Pb7SSe5Te (R3m) (ε_[0001] = +3%, uniaxial) was studied in DFT-r2SCAN, where its mean transverse strain equals -0.987 %.

Within MACE-MPA-0 (machine-learned potential), NaSrTiNbO6 (F-43m) is found to have an energy of formation of -2.92 eV per atom.

MgHg3Se3Te (P3m1) was studied in PET-OMAD-S+D3(BJ) (machine-learned potential), where its bulk modulus equals 50 GPa.

Within MACE-MPA-0 (machine-learned potential), Mg2Zn3Se2O3 (P1) is found to have a bulk modulus of 78 GPa.

Within DFT-r2SCAN, 15R-zinc sulfide (uniaxial strain ∥ [0001]: +1.5%, transverse dimensions constant) is found to have a theoretical smallest direct gap of 2.657 eV. When unstrained ZnS (sphalerite, F-43m) is measured, the band gap is 3.6 eV.

Within HSE06+D3, C8O4Te2 (Pnnm) ((001)-plane biaxial strain: +1%) is found to have a volume of 17.2 Å³ per atom.

AlOBr (Pmmn) was studied in rVV10, where its volume equals 16.9 Å³ per atom.

Pt5Pd2Zn (I4/mmm) ((100)-plane biaxial strain: -2.4%) was studied in DFT-r2SCAN, where its volume equals 14.7 Å³ per atom.

Within DFT-PBEsol, PdNiAu6 (I4/mmm) is found to have a density of states within about 0.2 eV of the Fermi level of 0.498 states/eV per atom.

MgCdS2 (P4/mmm) was studied in SCAN, where its theoretical smallest direct gap equals 1.936 eV.

Within HSE12, RbTlZn2P2 (P-3m1) is found to have a theoretical smallest direct gap of 1.809 eV.

Ta2Ir12AlGa (I4/mmm) was studied in DFT-r2SCAN (remark: doubtful: it includes the strain energy of another functional's geometry), where its energy of formation equals -0.52 eV per atom.

TiNi2Ga (P4/mmm) (using the TiNi2Al cell parameters) was studied in PBEsol+DMFT, where its largest lasting moment of a d shell in the paramagnet equals 0.145 μB, its largest instantaneous moment of a d shell equals 1.607 μB and its mass enhancement of the quasiparticles equals 1.266.

Zr2NiAu3 (P4mm) was studied in MACE-MPA-0 (machine-learned potential), where its energy of formation equals -0.53 eV per atom.

C5H5Cl3Ti (P21/m) (external pressure of 1.5 GPa) was studied in HSE06+D3(BJ), where its theoretical band gap equals 3.74 eV.

Ni2V2Si3Ge (P4mm) was studied in DFT-HSE06, where its density of states within about 0.2 eV of the Fermi level equals 0.484 states/eV per atom.

Within DFT-HSE06, LaHf (Pm-3m) is found to have an energy of formation of 0.45 eV per atom.

ScRu2As2 (I4/mmm) (using the ScRu2P2 cell parameters) was studied in OFR2, where its density of states within about 0.2 eV of the Fermi level equals 0.392 states/eV per atom.

Within DFT-PBEsol, Nb2Ru (P-3m1) (remark: without LO-TO splitting) is found to have a top optical phonon of 249 cm⁻¹.

CrPd6In (P4/mmm) (ε_[100] = +1%, uniaxial) was studied in CHGNet 0.3.0 (machine-learned potential), where its energy relative to the unstrained cell equals 0.208 meV/atom and its uniaxial stress, positive in tension equals 0.418 GPa.

Within DFT-HSE06, Be2Zn3S3Te2 (R3m) is found to have a theoretical band gap of 1.50 eV.

Within r2SCAN-L, cubic ceria is found to have a volume of 13.5 Å³ per atom. Experimentally, it has a volume of 13.20 Å³/atom (diffraction).

Within PET-OMat-S (machine-learned potential), LaTiNi2Ge2 (P-3m1) ((0001)-plane biaxial strain: +2%) is found to have an energy relative to the unstrained cell of 10.45 meV/atom and a mean in-plane stress, positive in tension of 4.642 GPa.

Within DFT-r2SCAN, NpBi2 (Cmce) is found to have an energy of formation of -0.44 eV per atom.